First-principles data

TiTaTe in #129 was studied in r2SCAN+rVV10, where its volume per atom equals 21.2 Å3/atom. CsSn<sub>2</sub>O<sub>3</sub>F<sub>3</sub> in #22 was studied in r²SCAN, where its volume per atom equals 16.9 Å3/atom. LiBi<sub>3</sub>O<sub>6</sub> in #146 was studied in r2SCAN+D4, where its crystal density equals 8.14 g/cm3 and its energy relative to the most stable decomposition products equals 115 meV atom⁻¹. BaZrO3 in P63/mmc was studied in r²SCAN, where its crystal density equals 5.94 g/cm3, its energy relative to the most stable decomposition products equals 66 meV atom⁻¹ and its cohesive energy per atom equals 6.78 eV/atom. Experiment gives BaZrO3 (cubic, Pm-3m) a density of 6.26 g/cm³ (theoretical (X-ray) density). Within r2SCAN+U, CsLi2MnO4 in R3m is found to have a volume per atom of 16.0 Å3/atom. Within r2SCAN+U, CoF4 in C2/c is found to have a ΔH<sub>f</sub> of -1.67 eV/atom. Within r2SCAN+U+rVV10, CaCrCl<sub>4</sub> in #140 is found to have a volume per atom of 23.4 Å3/atom. RbMnAs in #129 was studied in HSE, where its net magnetization equals 0.00 Bohr magnetons per atom. Within GGA-PBE, YNi<sub>2</sub>B<sub>2</sub> in #15 is found to have a crystal density of 6.21 g/cm3, an energy relative to the most stable decomposition products of -24 meV atom⁻¹, a cohesive energy per atom of 5.81 eV/atom and a N(E<sub>F</sub>) of 0.49 per eV per atom. Within AFQMC on cohesion (against r2SCAN), BaMg<sub>2</sub>(AsO<sub>4</sub>)<sub>2</sub> in #148 is found to have an auxiliary-field quantum Monte Carlo correction to the cohesive energy of 0.00 eV/atom. Within r²SCAN, MnCoH<sub>3</sub> in #221 is found to have a net magnetization of 0.00 Bohr magnetons per atom. HgCd<sub>2</sub>F<sub>6</sub> in #139 was studied in HSE, where its ΔH<sub>f</sub> equals -2.04 eV/atom. Within r²SCAN, osmium tetrafluoride (OsF<sub>4</sub>) in #43 is found to have a volume per atom of 13.2 Å3/atom. CsRbSe in P41 was studied in HSE, where its computed band gap equals 2.22 eV. Ni<sub>4</sub>CdSi in #123 was studied in r²SCAN, where its crystal density equals 7.42 g/cm3, its energy relative to the most stable decomposition products equals 313 meV atom⁻¹, its cohesive energy per atom equals 4.04 eV/atom and its N(E<sub>F</sub>) equals 0.54 per eV per atom. Within r2SCAN+U, CrThI<sub>4</sub>Br<sub>2</sub> in #71 is found to have a ΔH<sub>f</sub> of -1.18 eV/atom. Within r2SCAN+rVV10, U<sub>2</sub>OSe<sub>2</sub> in #19 is found to have a net magnetization of 0.00 Bohr magnetons per atom. Yb2ZrS4 in Cmmm was studied in the free ion's multiplets, where its free-ion μ<sub>eff</sub> of the f ion at 300 K equals 0.00 μ_B. Na<sub>3</sub>ScTiS<sub>5</sub> in #8 was studied in vdW-DF3-opt2, where its ΔH<sub>f</sub> equals -1.53 eV/atom. Within r2SCAN+rVV10, nickel hydroxide (Ni(OH)<sub>2</sub>) in #8 is found to have a largest atomic magnetic moment of 1.63 μ_B, a saturation magnetisation μ_0M_s of 0.00 T and an energy of the lowest non-ferromagnetic order relative to the ferromagnetic state of -32 meV per magnetic atom. Measurements on Ni(OH)2 (beta, brucite type, P-3m1) find an ordered moment of 2 μB (powder, for Ni, neutron diffraction). Cs<sub>2</sub>FeO<sub>3</sub> in #63 was studied in r2SCAN+U, where its ΔH<sub>f</sub> equals -1.54 eV/atom. Within a learned potential, which relaxed it where DFT didn't, RbBi<sub>2</sub>CuTe<sub>4</sub> in #63 is found to have a MLIP-relaxed volume of 33.17 Å3/atom, a formation energy from geometry optimization with a machine learning interatomic potential alone of -0.361 eV/atom and a ΔE<sub>hull</sub> from MLFF-only structural relaxation of 33 meV atom⁻¹. Within HSE, NiCoO<sub>2</sub> in #166 is found to have a ΔH<sub>f</sub> of -1.47 eV/atom. Within r²SCAN, LiHgMoO<sub>4</sub> in #2 (element: Li) is found to have a computed electronic band gap of the fully Li-deintercalated structure of 2.31 eV. potassium fluoroformate (KCO<sub>2</sub>F) in #62 was studied in PBE0, where its ΔH<sub>f</sub> equals -1.91 eV/atom. Within r²SCAN, Re3BC in P-3m1 is found to have a ΔH<sub>f</sub> of -0.20 eV/atom. Within r²SCAN, Lu<sub>3</sub>Ir<sub>2</sub> in #148 is found to have a crystal density of 13.87 g/cm3, an energy relative to the most stable decomposition products of 36 meV atom⁻¹, a cohesive energy per atom of 6.36 eV/atom and a N(E<sub>F</sub>) of 0.42 per eV per atom. Within r²SCAN, Mn<sub>2</sub>Fe<sub>2</sub>Ir<sub>4</sub>B in #123 is found to have a largest atomic magnetic moment of 3.25 μ_B, a saturation magnetisation μ_0M_s of 0.00 T, a magnitude of the spin polarisation of the Fermi-level density of states of 0.0 % and an energy of the lowest non-ferromagnetic order relative to the ferromagnetic state of -93 meV per magnetic atom. Fe<sub>15</sub>Si<sub>8</sub>O<sub>32</sub> in #12 was studied in r2SCAN+U, where its crystal density equals 4.72 g/cm3 and its energy relative to the most stable decomposition products equals 30 meV atom⁻¹. Within r²SCAN, MnTa<sub>4</sub>N<sub>5</sub> in #63 is found to have a ΔH<sub>f</sub> of -1.18 eV/atom. Within r²SCAN, K<sub>2</sub>CuAgC<sub>4</sub> in #136 is found to have a crystal density of 2.63 g/cm3, an energy relative to the most stable decomposition products of 321 meV atom⁻¹ and a cohesive energy per atom of 4.57 eV/atom. Na<sub>4</sub>Lu<sub>3</sub>FeO<sub>8</sub> in #12 was studied in r2SCAN+U, where its crystal density equals 6.66 g/cm3 and its energy relative to the most stable decomposition products equals 23 meV atom⁻¹.